Simulation summary

orthorhombic AlAs₃Ga₂ (Imm2, orthorhombic) was studied in PET-OMAD-S (machine-learned potential), where its atomic volume equals 22.8 A^3/atom.

tetragonal F₆Li₂Ti (P4₂/mnm, tetragonal) was studied in DFT-r2SCAN, where its atomic volume equals 10.5 A^3/atom. In experiments on F6Li2Ti (P42/mnm), the volume is 10.64 Å³/atom (diffraction).

Within DFT-PBEsol, La2ZnSnO6 (P4/mmm) is found to have a computed energy band gap of 0.95 eV.

Within PBE+U, orthorhombic NiO₆Rb₂Sn₂ (C222₁, orthorhombic) is found to have a unit cell dimension a of 6.935 Å, a length of lattice vector b of 10.77 Å and a c-axis lattice parameter of 11.62 Å.

LaLuAl2O6 (I-42m) (at 6 GPa) was studied in DFT-PBE (remark: without LO-TO splitting), where its highest Γ-point phonon frequency equals 766 cm^-1.

Within PET-OMat-S (machine-learned potential), c-AsB (+3.38% shear strain between [001] and [110]) (remark: without LO-TO splitting) is found to have a highest Γ-point phonon frequency of 699 cm^-1. In experiments on unstrained AsB (zinc blende, F-43m), the highest zone-centre phonon is 698 cm⁻¹ (single crystal, 294 K, Raman spectroscopy).

Within PET-OMat-S (machine-learned potential), orthorhombic Ni₉PdPt₂ (Cmmm, orthorhombic) is found to have a B0 of 200 GPa.

Within PET-MAD-S 1.6+D3(BJ) (machine-learned potential), hexagonal Mo₃Se₈W (P6̄m2, hexagonal) (+0.5% uniaxial strain along [1-100]) is found to have an atomic volume of 20.8 A^3/atom.